Simulation summary

Experiment gives FePS3 (C2/m) an ordered moment of 4.52 μB (monoclinic layered, single crystal, for Fe, 2 K, single-crystal neutron diffraction). HSE06 predicts that FePS3 [C2/m] (remark: not the ground state) has a largest local magnetic moment (spin contribution) of 3.512 Bohr magnetons.